Tutton salt Rb2Zn(SO4)2·6H2O: theory against experiment

Density: measured: 2.5905 g/cm³ (293 K) | calculated: r2SCAN 2.62 g/cm³; r²SCAN+U+rVV10 2.71 g/cm³
Volume: measured: 11.05 Å³/atom (293 K, diffraction) | calculated: r²SCAN+U+rVV10 10.62 Å³/atom; r2SCAN 10.95 Å³/atom